## GaAlNAs (space group P3m1)
GGA-PBEsol results
mean atomic volume: 16.4 Å^3/atom

## cubic ordered NaI0.25Br0.75 (space group #221)
PET-OMAD-S (machine-learned potential) results
ΔEf: -1.57 eV per atom

## cubic ZrPtGe (space group #216), uniaxially strained by -3% along [110], zero transverse strain
SevenNet-l3i5 (machine-learned potential) results
min. optical phonon freq. at Γ (imag. as negative): 174.8 1/cm

## trigonal Ti3CN2 (space group #164)
r²SCAN results
volumetric mass density: 5.242 g/cc
mean nearest-neighbour (NN) spacing: 2.120 Å
cell length a: 3.016 Å
lattice parameter c: 7.385 Å
Ti-site bond length averaged over the 6 nearest neighbours: 2.132 Å

## C15 TaV2 (space group #227)
r²SCAN results
ΔEf: -0.12 eV per atom

## hexagonal ordered Mg0.5Zn0.5O (space group #187), +2% [1-100] uniaxial strain
PBEsol on HSE06 bands with spin–orbit coupling results
directionally averaged electron mobility at 300 K: 236.8 cm2/V·s
electron mobility along the stress direction at 300 K: 250.1 cm2/V·s
average electron mobility perpendicular to the stress at 300 K: 230.1 cm2/V·s

## shandite Ni3Pb2S2
GGA-PBEsol results
Voigt–Reuss–Hill shear modulus: 29.84 GPa
Hill Young's modulus EH: 78.84 GPa
C11: 103.4 GPa
C12: 57.75 GPa
C13: 54.17 GPa
C33: 123.7 GPa

## NbGa3 (space group I4/mmm), -0.75% biaxial strain in the (001) plane
r²SCAN results
ρ0λ along c: 40.13 10⁻¹⁶ Ω m²
strain energy per atom: 1.919 meV per atom
average of the two in-plane principal stresses (tension taken as positive): -2.684 GPa

## NbRuCo2 (space group P4/mmm)
SevenNet-l3i5 (machine-learned potential) results
bulk modulus B: 214 GPa

## AlB2-type MgB2, at 10 GPa
r²SCAN results
room-temperature resistivity: 5.0 μΩ·cm
experiment: MgB2 (AlB2 type, P6/mmm) at ambient pressure: resistivity = 10 μΩ cm (300 K, clean sample)

## TaMo3N4 (space group P-6m2)
GGA-PBEsol results
bulk modulus B: 374 GPa

## TiN, +1% biaxial strain parallel to (110)
r²SCAN results
mean atomic volume: 9.6 Å^3/atom
experiment: unstrained TiN (Fm-3m): volume = 9.49 Å³/atom (diffraction)